Crystal, Symmetry, Case, Method, Formation energy from the elements [eV per atom], measured
Co12Zr2P7, P-6, -, r²SCAN, -0.73, -
FeS, P4_2/mnm, -, r2SCAN+rVV10, -0.49, FeS (phase not stated): formation enthalpy = -100.1 kJ/mol (298 K)
TaAl2CaS6, P-1, -, r²SCAN, -1.39, -
cubic CoSe2, -, -, r²SCAN, -0.33, "formation enthalpy = -105.5 kJ/mol (298.15 K, selected mean of calorimetric and electrochemical cell values)"
HfNiBi2O6, P2_1/m, -, r2SCAN+U+rVV10, -2.04, -
InZn2AgTe4, I-4, -, r2SCAN+rVV10, -0.42, -
Hg4SiO4, I4_1/a, -, r2SCAN+rVV10, -1.19, -
CuBi2CsS4, Cmc2_1, -, r2SCANh, -0.66, -
Na2HfSiO5, P21/c, no spin, r²SCAN, -2.93, -
PdReP2, Pmn2_1, -, r2SCAN+rVV10, -0.32, -
ZnTa, P4/nmm, -, r²SCAN, -0.02, -
Ru2Sr2O7, Ima2, -, r²SCAN, -1.95, -
Pt3CTe, R-3, -, r2SCAN+rVV10, 0.19, -
Cu2Y2O5, P4_2/m, -, r2SCAN+U, -2.51, "Cu2Y2O5 (Pna21): formation enthalpy = -2210 kJ/mol (powder, 298.15 K)"
Fe2Al7Si2, P21/c, -, r²SCAN, -0.14, -
MoBa2N2, P-1, -, r²SCAN, -0.72, -
IrFe3Ba2As4, Ibam, -, r²SCAN, -0.69, -
ScMoN3, C2/m, -, r²SCAN, -1.02, -
MnNiO2, Pnnm, -, r2SCAN+U, -1.49, -
Zn2In2NbN5, P21, -, r²SCAN, -0.40, -
Cs2BaI4, I-42d, -, r²SCAN, -1.91, -
MoGeBi, P4/nmm, -, r2SCAN+rVV10, 0.19, -
GaMoB, Cmmm, -, r²SCAN, -0.29, -
AgZn3ScSe5, P3m1, -, r2SCAN+rVV10, -0.99, -